First-principles data

Task: estimate the r2SCAN result for VReP2 (P-3m1).
Answer: volume per atom 13.5 Å^3/atom

Q: What does MACE-MPA-0 (machine-learned potential) give for Cd3ZnS4 (Pmm2)?
A: The volume per atom is 24.6 Å^3/atom.

Q: What does r2SCAN give for NaIrS2 (R-3m) (on the lattice of AgIrS2)?
A: The calculated band-gap energy is 0.80 eV.

Q: What does PET-MAD-S 1.6 (machine-learned potential) give for zinc blende ZnS (F-43m) (under biaxial strain of -3% in the (111) plane)?
A: The strain energy is 17.60 meV/atom and the mean biaxial stress (tension positive) is -5.003 GPa.

Q: What does PBEsol give for SnHgK2SSe3 (Cm) (remark: without LO-TO splitting)?
A: The highest phonon wavenumber at q = 0 (without LO–TO splitting) is 300 cm⁻¹.

Q: What does MACE-MPA-0 (machine-learned potential) give for monoclinic Cu2SiS3 (Cc) ([010], [100] shear strain component = +1.8%) (remark: without LO-TO splitting)?
A: The highest phonon wavenumber at q = 0 (without LO–TO splitting) is 512 cm⁻¹.

Task: estimate the vdW-DF-cx result for oxygen (Cmcm) (P = 6 GPa).
Answer: volume per atom 9.6 Å^3/atom

Task: estimate the HSE06 result for Al4Sb3As (Pm-3m) (remark: doubtful: the cell and its end members may not have kept one structure).
Answer: mixing enthalpy with respect to Fm-3m AlAs and Fm-3m AlSb 49.15 meV/atom

Task: estimate the MACE-MPA-0 (machine-learned potential) result for PtV4 (C2/m) (remark: without LO-TO splitting).
Answer: highest phonon wavenumber at q = 0 (without LO–TO splitting) 262 cm⁻¹

Q: What does SevenNet-l3i5+D3(BJ) (machine-learned potential) give for Ba4PBiO (I4mm) (remark: without LO-TO splitting)?
A: The highest phonon wavenumber at q = 0 (without LO–TO splitting) is 258 cm⁻¹.

Task: estimate the HSE06 result for CoZr2 (I4/mcm).
Answer: calculated band-gap energy 0.00 eV
In the lab, it shows a band gap of 0 eV (a metal, no gap).

Q: What does r²SCAN+SOC give for SnSc (Cmcm)?
A: The density of states N(E) averaged over approximately E_F ± 0.2 eV is 0.549 states/eV per atom and the mean Fermi velocity ⟨v_F⟩ is 4.504 10⁵ m/s.